Simulation summary

Task: estimate the r²SCAN result for β-W-type Nb3In.
Answer: volume 18.7 Å³/atom
Measurements on it find a volume of 18.64 Å³/atom (diffraction).

Q: What does r²SCAN+rVV10 with HSE06 band edges give for a V8N(110) contact to Ge(110), fit 2 (remark: this method failed a lab check: a barrier's change between two metals on one substrate)?
A: The electron barrier is 0.637 eV and the hole barrier is 0.0341 eV.

Q: What does r²SCAN give for CsLaO2 [R-3m, no. 166]?
A: The density is 5.94 g/cm³, the energy above competing phases is -70 meV/atom and the cohesive energy is 5.37 eV/atom.

Q: What does r²SCAN+rVV10 give for Ru(0001) deposited on zircon-type ScPO4(100)?
A: The spacing is 2.05 Å.

Q: What does r²SCAN+rVV10 give for Ca(111) on top of hexagonal La(0001), fit 2?
A: The work of separation is 1.41 J/m², the shortest distance across is 3.91 Å and the contact potential is -0.0836 eV.

Task: estimate the r²SCAN+rVV10 result for Ni(111) on top of SrAgP(0001).
Answer: shortest distance across 2.16 Å and interface dipole 0.338 eV

Q: What does r²SCAN+rVV10 give for CsF(100) on top of SrS(100)?
A: The work of separation is 0.610 J/m², the shortest distance across is 2.64 Å and the interface dipole is -2.31 eV.

Q: What does r²SCAN+rVV10 give for PbSe(100) on top of MnPS3(001)?
A: The work of separation is 0.322 J/m², the shortest distance across is 3.65 Å and the interface dipole is 0.0667 eV.

Task: estimate the r²SCAN+rVV10 with HSE06 band edges result for MgH2(100) covered by NaF(100).
Answer: valence offset (film less substrate) -2.80 eV and conduction offset (film less substrate) 1.15 eV

Task: estimate the r²SCAN+rVV10 result for Im-3m W(110) on Pnma PdGe(101), fit 2.
Answer: work of separation 3.76 J/m², shortest distance across 2.45 Å and contact potential 0.145 eV

Q: What does r²SCAN+U give for FeTi2O5F [I4_1md, no. 109]?
A: The density is 3.95 g/cm³ and the energy above competing phases is 55 meV/atom.

Q: What does HSE give for ordered HgIn0.25Ga1.75O4 [Pmc2_1, no. 26]?
A: The least vertical distance from the electrons' band to the next, near its edge, in HSE06, up to 5 eV is 0.88 eV.

Task: estimate the HSE06 + spin-orbit coupling result for the InxGa1−xN (x = 0.375)/InxGa1−xN (x = 0.125) heterojunction (substrate: In0.375Ga0.625N(0001)) (remark: this method failed a lab check: barrier for holes).
Answer: hole barrier from the first layer into the second 0.103 eV

Task: estimate the r²SCAN+rVV10 result for TiN(001) deposited on Hf-terminated orthorhombic perovskite-type SrHfO3(101).
Answer: spacing 2.11 Å

Q: What does r²SCAN+rVV10 with HSE06 band edges give for SnO2(100) covered by BaSnO3(110)?
A: The valence offset (film less substrate) is 0.162 eV and the conduction offset (film less substrate) is -0.106 eV.

Q: What does r²SCAN+rVV10 with HSE06 band edges give for Fm-3m KBr(100) on F-43m YPtSb(100)?
A: The valence offset (film less substrate) is -4.70 eV and the conduction offset (film less substrate) is 0.171 eV.

Q: What does r²SCAN+rVV10 with HSE06 band edges give for Fm-3m LiF(100) on P4/nmm SnO(001)?
A: The valence offset (film less substrate) is -5.11 eV and the conduction offset (film less substrate) is 6.50 eV.

Q: What does r²SCAN+rVV10 with HSE06 band edges give for cubic ZnS(111)A covered by BaF2(111), fit 2?
A: The valence offset (film less substrate) is -4.22 eV and the conduction offset (film less substrate) is 1.21 eV.

Q: What does r²SCAN give for ZrTe [I41md]?
A: The shear modulus is 56 GPa and the Young's modulus is 142 GPa.

Task: estimate the r²SCAN+rVV10 result for SrMoO4(001) on top of Bi2MoO6(100).
Answer: work of separation 1.01 J/m², shortest distance across 2.34 Å and interface dipole -0.113 eV

Task: estimate the r²SCAN+rVV10 with HSE06 band edges result for hexagonal BN(0001) covered by CaCl2(010).
Answer: valence offset (film less substrate) -2.04 eV and conduction offset (film less substrate) -0.511 eV

Task: estimate the r²SCAN+rVV10 result for hexagonal Si3N4(11-20) on top of ZnTe(110).
Answer: work of separation 1.17 J/m², shortest distance across 1.94 Å and interface dipole 1.89 eV

Q: What does r²SCAN give for cubic HfO2?
A: The formation energy is -3.72 eV/atom.
In experiments on HfO2 (monoclinic, P21/c), the formation enthalpy is -1144.7 kJ/mol (298 K).

Task: estimate the r²SCAN result for NaMg2AlS4 [I-42m].
Answer: volume 22.7 Å³/atom

Task: estimate the r²SCAN+rVV10 result for Fm-3m NaCl(100) on R-3m RbYS2(11-20), fit 2.
Answer: work of separation 0.423 J/m², shortest distance across 2.77 Å and interface dipole -0.119 eV

Q: What does r²SCAN+rVV10 give for PdSb2(100) on top of RbH(100) (remark: this method failed a lab check: work of separation)?
A: The work of separation is 0.425 J/m².

Q: What does r²SCAN+rVV10 give for I4/mcm TlSe(110) on Cm InGa3N4(010) [wurtzite (11-20)]?
A: The work of separation is 0.482 J/m², the shortest distance across is 2.49 Å and the interface dipole is -0.829 eV.

Task: estimate the r²SCAN+rVV10 result for Cr(110) deposited on orthorhombic perovskite-type NaTaO3(010).
Answer: spacing 1.44 Å

Q: What does HSE06 + spin-orbit coupling give for the Si1−xGex (x = 0.75)/Si1−xGex (x = 0.90625) heterojunction (substrate: Si0.25Ge0.75(110))?
A: The electron barrier from the first layer into the second is -0.00748 eV, the hole barrier from the first layer into the second is -0.164 eV, the theoretical first layer's gap is 0.943 eV and the theoretical second layer's gap is 0.771 eV.

Q: What does r²SCAN+rVV10 give for Mg2Si(111) on top of KBrO3(11-20)?
A: The work of separation is 0.912 J/m², the shortest distance across is 1.87 Å and the interface dipole is -0.588 eV.

Q: What does r²SCAN+rVV10 with HSE06 band edges give for a TiSi2(111) [Fddd] contact to MgSb2O6(100) (remark: this method failed a lab check: a barrier's change between two metals on one substrate)?
A: The electron barrier is -0.238 eV and the hole barrier is 3.51 eV.

Q: What does a dielectric-dependent hybrid + spin-orbit coupling give for the β-Ga2O3/β-AlxIn1−xGaO3 (x = 0.75) heterojunction (substrate: β-Al0.25Ga1.75O3(−201)) (remark: this method failed a lab check: barrier for holes)?
A: The hole barrier from the first layer into the second is -0.0661 eV.